Simulation summary

[LDA] GaTe [R3m]: calculated minimum direct band gap = 0.475 eV [lab value: GaTe (P63/mmc): smallest direct gap = 1.45 eV (film, optical transmission)]
[HISS+SOC] Re₃Si₄ [I4/mmm], at 16 GPa: density of states within about 0.2 eV of the Fermi energy = 0.270 states/eV per atom
[r²SCANh] Cu3Sc3SiSe8 [P-4], -3.6% biaxial strain in the (001) plane, other dimensions held: calculated minimum direct band gap = 2.420 eV
[PET-OMAD-S (machine-learned potential)] TiRhCu₄ [F4̄3m]: longitudinal sound velocity v_l (polycrystalline) = 5.405 km s⁻¹, S-wave velocity of the polycrystalline material = 2.661 km s⁻¹, Debye temperature derived from elastic moduli = 385.2 K